Calculated properties

- Ca2MnI6 [R-3], isolated sheet, number of layers: 2: r2SCAN+rVV10 largest local spin magnetic moment μ_spin 4.654 μB
- VSn3SSe7 [Cm], sheet, 1 layer: HSE03 largest local spin magnetic moment μ_spin 1.408 μB
- MgV2O6 [C2/m], neutral interstitial Mg (Mg_{i}), supercell of 27 atoms: GGA-PBEsol (remark: doubtful: the result may have an error that comes from the set-up or the analysis) largest local spin magnetic moment μ_spin 0.463 μB
- Na3LiI4 [Cmmm], Pb substituting for Na (site 2 of 2), 1 in 12: r²SCAN (remark: doubtful: two programs disagree under PBEsol) largest local spin magnetic moment μ_spin 0.462 μB
- scheelite-type SrMoO4, Ta replacing Mo (Ta_{Mo}), 1 out of 4: MS-PBEl (remark: doubtful: the cell may not be fully relaxed) largest local spin magnetic moment μ_spin 0.220 μB
- Rb4Sr8Bi4O19F [Fmmm]: HSE (remark: doubtful) largest local spin magnetic moment μ_spin 0.000 μB
- ReAgF6 [R-3], Fe replacing Re (Fe_{Re}), 1 out of 4: r²SCAN (remark: doubtful: two programs disagree under PBEsol) largest local spin magnetic moment μ_spin 3.908 μB
- SrV3O7 [Pmmn]: r²SCAN largest local spin magnetic moment μ_spin 0.779 μB
- scheelite-type LuVO4 [I41/a], Sr substituting for Lu, 1 in 4: r²SCAN largest local spin magnetic moment μ_spin 0.161 μB
- CrZrCN [R3m], (11-20) surface, 4.7 Å film: HSE12s (remark: not the ground state; doubtful: the cells may be in different spin or electronic states, so their differences needn't come from the stated change) largest local spin magnetic moment μ_spin 2.622 μB
- Cs2NiBr5 [I4mm], (100)-oriented surface, 11.3 Å slab: HSE largest local spin magnetic moment μ_spin 1.180 μB
- MoTlO4 [Cmmm]: LAK largest local spin magnetic moment μ_spin 0.909 μB
- BaCe2ZnS5 [I4/mcm]: HSEsol largest local spin magnetic moment μ_spin 0.962 μB
- CoCrO4 [Cmcm]: HSE largest local spin magnetic moment μ_spin 2.682 μB
- L12 Pd3Sn [Pm-3m], Mn replacing Sn (Mn_{Sn}), 1 out of 8: SOGGA largest local spin magnetic moment μ_spin 3.948 μB
- CsCr5S8 [C2/m]: GGA-PBEsol (remark: not the ground state) largest local spin magnetic moment μ_spin 2.768 μB
- Mg2SiO4 [Cmc2_1], Mo replacing Si (Mo_{Si}), 1 out of 6: r²SCAN (remark: doubtful: two programs disagree under PBEsol) largest local spin magnetic moment μ_spin 1.150 μB
- Co2AgCu [I4/mmm], (100)-oriented surface, 5.3 Å slab: r²SCAN largest local spin magnetic moment μ_spin 2.058 μB
- Ca2CoSi2O7 [P-42_1m]: r2SCAN+rVV10 largest local spin magnetic moment μ_spin 2.526 μB; vs experiment: ordered moment = 3.1 μB (melilite (averaged tetragonal structure), single crystal, for Co, 2 K, single-crystal neutron diffraction)
- KRbU2O6 [Fm-3m]: SCAN+rVV10 largest local spin magnetic moment μ_spin 1.072 μB
- K2Ca2SbBi [P4mm], Te replacing Bi (Te_{Bi}), 1 out of 4: mTASK largest local spin magnetic moment μ_spin 0.044 μB
- Bi3TaO7 [C222_1], W replacing Ta (W_{Ta}), 1 out of 4: RS-DDH (remark: doubtful: differences from other cells or methods may come from unequal k-meshes, smearings or other settings) largest local spin magnetic moment μ_spin 0.432 μB
- Mn2CoO6 [C2/m], isolated sheet, 1-layer slab: r2SCAN+D3(BJ) (remark: not the ground state) largest local spin magnetic moment μ_spin 2.688 μB
- Ba4NiSbO8 [P2/m]: vdW-DF-cx largest local spin magnetic moment μ_spin 0.810 μB